## TiOS (P-4m2, no. 115)
r2SCAN+rVV10 results
computed minimum direct band gap: 1.219 eV

## GaAlO<sub>3</sub> (R3c, no. 161), ε<sub>biax</sub> = -1.2% in the (0001) plane
PBE0@PBE results
computed minimum direct band gap: 6.668 eV
experiment: GaAlO3 (alloy, R-3c): band gap 6.45 eV (film, XPS energy-loss onset)